{"compound": "K₂RbP", "space_group": "#225", "method": "MS1", "calculated band gap [eV]": 1.67}
{"compound": "CuAsF5", "space_group": "C2/c", "method": "r2SCAN+D3(BJ)", "remark": "not the ground state", "calculated band gap [eV]": 1.51}
{"compound": "Ga₃Ni₂Ca₂", "space_group": "#12", "system": "(001)-oriented surface, 12.3 Å film", "method": "r2SCAN meta-GGA", "calculated band gap [eV]": 0.00}
{"compound": "CsCl-type RuTi", "experiment": "band gap 0 eV (B2, a metal, no gap)", "method": "HSE06 hybrid DFT", "calculated band gap [eV]": 0.00}
{"compound": "Bi₂Sn₂Ca", "space_group": "#166", "system": "(101̄1)-oriented surface, 7.7 Å film", "method": "r2SCAN meta-GGA", "calculated band gap [eV]": 0.00}
{"compound": "Zn₄KP₃", "space_group": "#166", "system": "(112̄0)-oriented surface, 8.0 Å film", "method": "HSE06 hybrid DFT", "calculated band gap [eV]": 1.84}
{"compound": "CaLaSe2", "space_group": "I41/amd", "system": "(001) surface, 8.9 Å film", "method": "HISS", "calculated band gap [eV]": 0.00}
{"compound": "GaInS₂", "space_group": "#186", "method": "HSE06@PBE", "calculated band gap [eV]": 1.86}
{"compound": "Cu₂Au₂Cs₄TeSe₂S", "space_group": "#1", "method": "HSE06 hybrid DFT", "calculated band gap [eV]": 2.48}
{"compound": "Mo₂Se₃Te", "space_group": "#12", "experiment": "Mo2Se3Te (alloy, P63/mmc): optical gap 1.42 eV (1 layer, photoluminescence peak)", "method": "HSE06+D3", "calculated band gap [eV]": 1.24}
{"compound": "ScGe₃", "space_group": "#63", "system": "(001)-oriented surface, 3.8 Å film", "method": "HSE06 hybrid DFT", "calculated band gap [eV]": 0.00}
{"compound": "NiCo₃", "space_group": "#221", "system": "(111)-oriented surface, 10.0 Å film", "method": "r2SCAN meta-GGA", "calculated band gap [eV]": 0.00}